Calculated properties

As5Cs3O9 [P31m, No. 157]; DFT-PBE; cell volume per atom 24.2 Å^3/atom; vs experiment: volume 21.95 Å³/atom (diffraction)
NbS7SeW3 [Pm, No. 6], +1% strain applied along the [100] axis; PBE+D3(BJ); cell volume per atom 18.0 Å^3/atom
epsilon-FeSi [P213, No. 198]; DFT-PBEsol; bulk elastic modulus 240 GPa; vs experiment: bulk modulus 172 GPa (B20, powder, X-ray diffraction in multianvil apparatus)
CSi3Sn2 [P3m1, No. 156]; DFT-r2SCAN (remark: doubtful: the average over energy may be far from the value at the Fermi level itself, and can even change the other way); electronic DOS in a window of about ±0.2 eV centered on the Fermi energy 0.097 states/eV per atom
Ge3N4 [I-43d, No. 220]; DFT-PBEsol; cell volume per atom 11.3 Å^3/atom
CuGaSSe [Cc, No. 9]; PBE+D4 (remark: doubtful: the gap is so narrow that the bands may be inverted); electron effective mass 0.06 m0
PtFe3 [P4/mmm]; DFT-PBE; net spin moment 2.13 Bohr magnetons per atom; vs experiment: PtFe3 (Cu3Au (L1_2) type, ordered, Pm-3m): saturation moment per atom 2.2 μB (extrapolated to 0 K, magnetization)
HfN2OTi [Cm, No. 8], under +1.12% shear between [100] and [010]; MACE-MPA-0 (machine-learned potential); strain energy 0.527 meV/atom; stress in shear 1.360 GPa
CoFeNi2 [Pmma, No. 51], (001) biaxial strain, ε = -0.8%; DFT-PBEsol; net spin moment 1.34 Bohr magnetons per atom
Co [Fm-3m, No. 225]; SCAN; net spin moment 1.80 Bohr magnetons per atom; vs experiment: saturation moment per atom 1.7 μB (fcc, approximate value)
Mn3NNi [Pm-3m, No. 221], +1.5% strain along [001], no Poisson relaxation; DFT (LDA); net spin moment 1.19 Bohr magnetons per atom
PtTe [Fm-3m]; PET-OMAD-S (machine-learned potential) (remark: doubtful: it includes the strain energy of another functional's geometry); formation enthalpy -0.12 eV/atom
In2AlAs3 [Pm], -1.2% uniaxial strain along [100]; MACE-MPA-0 (machine-learned potential); cell volume per atom 27.3 Å^3/atom
GeSe [P63/mmc]; MACE-MPA-0 (machine-learned potential) (remark: doubtful: it includes the strain energy of another functional's geometry); energy relative to the rock-salt phase 29.35 meV/atom
Co5NbTa2Ti2 [P4/mmm, No. 123]; DFT-PBEsol; electronic DOS in a window of about ±0.2 eV centered on the Fermi energy 1.114 states/eV per atom
Ag2NiGeTe4 [I-42m]; PET-OMat-S (machine-learned potential); cell volume per atom 24.8 Å^3/atom